| Crystal | Symmetry | Case | Theory | Remark | Result | expt. |
|---|---|---|---|---|---|---|
| Ga4Al4P3As5 | Cm | - | PBEsol | - | calculated band gap 1.25 eV | - |
| tetragonal CuMn2InS4 | I-42m, no. 121 | fixed CuMn2InSe4 cell | MACE-MPA-0+D3(BJ) (machine-learned potential) | without LO-TO splitting | highest zone-center phonon frequency 258 cm⁻¹ | - |
| tetragonal K3Au2I | P4/mmm, no. 123 | - | vdW-DF3-opt1 | - | volume 31.4 Å³ per atom | - |
| tetragonal AgPbSeF | P4/nmm, no. 129 | biaxially strained by -0.5% in the (001) plane | r2SCAN+rVV10+SOC | - | energy relative to the unstrained cell 0.277 meV/atom; mean in-plane stress, positive in tension -0.447 GPa | - |
| tetragonal Ba2Zn2As2O | I4/mmm, no. 139 | - | MACE-MPA-0 (machine-learned potential) | - | formation energy -0.96 eV per atom | - |
| tetragonal IrRuGe4 | P4/mmm, no. 123 | - | PBEsol | - | formation energy -0.14 eV per atom | - |
| MgRhPtAl | F-43m | - | OFR2 | - | formation energy -0.89 eV per atom | - |
| monoclinic La2Zr2O7 (lanthanum zirconium oxide) | C2/m, no. 12 | - | PET-OMAD-S (machine-learned potential) | - | shear modulus (Hill average) 22.98 GPa; Young's modulus (Hill average) 63.94 GPa; Poisson's ratio (Hill average) 0.391; longitudinal speed of sound in a polycrystal 5.231 km/s; transverse speed of sound in a polycrystal 2.211 km/s; elastic Debye temperature 282.0 K | La2Zr2O7 (Fd-3m): Young's modulus 204.6 GPa (polycrystal, 98.75% dense, ultrasonic reflection), longitudinal speed of sound 6.371 km/s (polycrystal, 98.75% dense, ultrasonic reflection), transverse speed of sound 3.72 km/s (polycrystal, 98.75% dense, ultrasonic reflection); La2Zr2O7 (pyrochlore, Fd-3m): shear modulus 94.2 GPa (ceramic, 298 K, fully dense value, ultrasonic pulse-echo), Poisson's ratio 0.268 (298 K, ultrasonic pulse-echo) |
| tetragonal TaVSi2As2 | P4mm, no. 99 | - | AM05 | - | calculated band gap 0.00 eV | - |
| PtAu3 | C2/m | +1.2% biaxial strain in the (001) plane | r2SCAN | - | volume 17.0 Å³ per atom | - |
| Hf3Ti3Fe4Ni2 | I4/mmm | - | PBEsol | - | volume 13.9 Å³ per atom | - |
| rhombohedral Bi2ScAlO6 | R3, no. 146 | biaxially strained by +0.75% in the (0001) plane | r2SCAN+D3(BJ) | without LO-TO splitting | highest zone-center phonon frequency 712 cm⁻¹ | - |
| In4AsP3 | Pm-3m | +1% uniaxial strain along [110] | GFN1-xTB (tight binding) | - | lowest optical phonon at the zone centre (negative if imaginary) 31.57 cm⁻¹ | - |
| tetragonal Hg4S2SeTe | P-4m2, no. 115 | - | r2SCAN+D3(BJ)-ATM | - | volume 28.8 Å³ per atom | - |
| MgLa2SiO6 | R-3 | - | r2SCAN+D3(BJ) | - | volume 10.9 Å³ per atom | - |
| Cs2KBr3 | P-3m1 | - | LDA | doubtful: it includes the strain energy of another functional's geometry | formation energy -1.98 eV per atom | - |
| cubic WAl | Pm-3m, no. 221 | - | GW (G₀W₀@PBE) | - | density of states within about 0.4 eV of the Fermi level 1.125 states/eV per atom | - |
| triclinic AsOF | P-1, no. 2 | under 8 GPa | SevenNet-l3i5+D3(BJ) (machine-learned potential) | - | volume 11.6 Å³ per atom | - |
| Be4ZnSe5 | I-4m2 | - | PBEsol+U | - | volume 17.9 Å³ per atom | - |
| tetragonal KRb3Ag4Se4 | I4mm, no. 107 | - | PBEsol | - | lowest optical phonon at the zone centre (negative if imaginary) 30.92 cm⁻¹ | - |
| cubic MgPtSi | F-43m, no. 216 | - | PBEsol+SOC | - | formation energy -0.58 eV per atom | - |
| orthorhombic Ag2Au2TeSe | Cmm2, no. 35 | - | vdW-DF3-opt1 | doubtful: the cell and its end members may not have kept one structure | energy of mixing from Ag4TeSe and Au4TeSe in the P4mm structure -31.81 meV/atom | - |
| InGa3AlAs2Sb3 | Cm | at 4.5 GPa | PBEsol | - | lowest optical phonon at the zone centre (negative if imaginary) 28.85 cm⁻¹ | - |
| hexagonal Mo4ZnAlC2 | P-6m2, no. 187 | - | r2SCAN | - | density of states within about 0.2 eV of the Fermi level 0.461 states/eV per atom | - |
| orthorhombic WO2Cl2 (tungsten dioxydichloride) | Pmc21, no. 26 | -3% biaxial strain parallel to (100), zero out-of-plane strain | M08-SO | - | calculated smallest direct gap 5.355 eV | unstrained WO2Cl2 (Cc): band gap 2.8 eV (UV-vis diffuse reflectance) |
| trigonal TaHfS3Se | P3m1, no. 156 | - | HSE06 | - | density of states within about 0.2 eV of the Fermi level 0.339 states/eV per atom | - |
| tetragonal Li2Cu | I4/mmm, no. 139 | fixed Ag2Cu cell | HSE06 | without LO-TO splitting | highest zone-center phonon frequency 321 cm⁻¹ | - |
| D022 VNi3 | I4/mmm | - | r2SCAN | - | volume 10.9 Å³ per atom | volume 11.14 Å³/atom (diffraction) |
| rhombohedral TiSiC2 | R3m, no. 160 | - | PBEsol on HSE06 bands + spin-orbit coupling | - | hole mobility at 300 K (mean over directions) 49.89 cm²/(V s); hole mobility at 300 K (in the basal plane) 35.11 cm²/(V s); hole mobility at 300 K (along c) 79.44 cm²/(V s); hole mobility at 300 K (along the stress) 79.44 cm²/(V s); hole mobility at 300 K (across the stress, on average) 35.11 cm²/(V s) | - |
| CuAu-ordered copper indium disulfide | - | biaxially strained by +2% in the (100) plane | TPSSh | - | calculated band gap 0.66 eV | unstrained CuInS2 (chalcopyrite, I-42d): band gap 1.5 eV |
| Sn2Ge3S2Se3 | R3m | -0.75% uniaxial strain along [0001] | LDA | doubtful: it relaxed to a cell whose proportions differ from the given one's by over 8% | volume 22.0 Å³ per atom | - |
| tetragonal ScZrN2 | P4/mmm, no. 123 | - | HSE06 | - | lowest optical phonon at the zone centre (negative if imaginary) 251.9 cm⁻¹ | - |